## AuGa<sub>2</sub> (I4/mcm, no. 140)
PBE results
ΔH<sub>f</sub>: -0.1 eV atom⁻¹

## Zr<sub>2</sub>AuSe<sub>4</sub> (Fd-3m, no. 227)
PBEsol results
ΔH<sub>f</sub>: -1.0 eV atom⁻¹

## Na<sub>2</sub>SrCdSb<sub>2</sub> (Pmc2<sub>1</sub>, no. 26)
PBEsol results
ΔH<sub>f</sub>: -0.6 eV atom⁻¹

## SiGeS<sub>2</sub>Se<sub>2</sub> (P1, no. 1)
PET-OMAD-S+D3(BJ) (machine-learned potential) results
ΔH<sub>f</sub>: -0.4 eV atom⁻¹

## Y<sub>3</sub>TlZnAs<sub>2</sub>P<sub>2</sub> (Cmm2, no. 35)
PBE results
ΔH<sub>f</sub>: -0.8 eV atom⁻¹

## titanium disulphide (P-3m1, no. 164)
PBE+D3(BJ) results
ΔH<sub>f</sub>: -1.4 eV atom⁻¹
measured: formation enthalpy -407 kJ/mol (powder, thermochemical tables of Kubaschewski et al.)

## CdAl (R-3m, no. 166)
PBE+D3 results
ΔH<sub>f</sub>: 0.1 eV atom⁻¹

## Sc<sub>6</sub>Se<sub>3</sub>Te<sub>2</sub>S<sub>4</sub>, 2D sheet
PBEsol results
ΔH<sub>f</sub>: -1.6 eV atom⁻¹

## CdHgZn6Se8 (Cm)
PBEsol results
remark: doubtful: it includes the strain energy of another functional's geometry
ΔH<sub>f</sub>: -0.6 eV atom⁻¹

## Ga<sub>3</sub>Sc<sub>2</sub>AlN<sub>6</sub> (P31m, no. 157)
PBEsol results
ΔH<sub>f</sub>: -1.1 eV atom⁻¹

## ordered GaTe<sub>0.5</sub>Se<sub>0.5</sub> (R3m, no. 160), 2D sheet, 1 layer
rVV10 results
ΔH<sub>f</sub>: -0.4 eV atom⁻¹

## Cs<sub>3</sub>Rb<sub>3</sub>Au<sub>2</sub>Ge<sub>8</sub> (Pmm2, no. 25)
PW91 results
remark: doubtful: it includes the strain energy of another functional's geometry
ΔH<sub>f</sub>: -0.3 eV atom⁻¹

## TaNbWSe4S2 (Cm), sheet, 1 layer
LDA results
remark: doubtful: it includes the strain energy of another functional's geometry
ΔH<sub>f</sub>: -0.9 eV atom⁻¹

## FeMn (Pm-3m)
r2SCAN results
ΔH<sub>f</sub>: 0.2 eV atom⁻¹

## AlGaNP (Pmn2<sub>1</sub>, no. 31)
MACE-MPA-0 (machine-learned potential) results
ΔH<sub>f</sub>: -0.5 eV atom⁻¹

## rutile NiF2 (P42/mnm)
WC results
remark: doubtful
ΔH<sub>f</sub>: -1.5 eV atom⁻¹
measured: formation enthalpy -2.25 eV/atom (rutile)